Crystal  Space group  Method  Volume [A^3/atom]  experiment
Ti₂Nb₄Zn₃C₃  C2/c, no. 15  r2SCAN meta-GGA  14.2  -
C₁₂OBr₁₀  P1̄, no. 2  r²SCAN+rVV10  20.1  volume 20.41 Å³/atom (100 K, diffraction)
BiAs3  R-3m  r²SCAN+rVV10  26.2  -
SrMoO₃  P2₁/m, no. 11  r²SCAN+U  12.8  -
PuRhHg  Cmcm, no. 63  r2SCAN meta-GGA  21.8  -
BaMg2AgAu  I4mm  r2SCAN meta-GGA  25.9  -
La3Pd4Zn2  C2/m  r2SCAN meta-GGA  22.2  -
C₂₆H₂₄Cd₂N₆O₁₄  P1̄, no. 2  r²SCAN+rVV10  10.4  -
Li4GdOsO6  C2  r2SCAN meta-GGA  10.5  -
TlBiHgF₆  P3̄1c, no. 163  r2SCAN meta-GGA  20.4  -
MgAu₅Al  P4/mmm, no. 123  r2SCAN meta-GGA  17.9  -
KTlCa₂F₈  Pmmm, no. 47  r2SCAN meta-GGA  14.3  -
MgCdS₂  P3m1, no. 156  r2SCAN meta-GGA  21.6  -
Ca₂NiGe₂  C2/m, no. 12  r2SCAN meta-GGA  20.7  -
P  Amm2, no. 38  r²SCAN+rVV10  21.4  P (Cmce): volume 19.03 Å³/atom (293 K, diffraction)
Rb₄Ag₂BiAs  Amm2, no. 38  r²SCAN+rVV10  35.3  -
Sc3Cu4Sn2Si2  Immm  r2SCAN meta-GGA  16.8  -
CuMn₂(PO₄)₃  P1̄, no. 2  r²SCAN+U  11.6  -
Tl₃Ce₃PuS₈  R3̄m, no. 166  r²SCAN+rVV10  29.1  -
LiBi3O4I2  Amm2  r2SCAN meta-GGA  21.1  -
Fe₂Co₅AlB₂  P4/mbm, no. 127  r2SCAN meta-GGA  10.0  -
CaAlGe  P6̄m2, no. 187  r2SCAN meta-GGA  22.8  -
Mn₄RhS₈  C2/m, no. 12  r2SCAN meta-GGA  17.5  -
Sr₂CrPt₃As₄  P4̄m2, no. 115  r2SCAN meta-GGA  20.0  -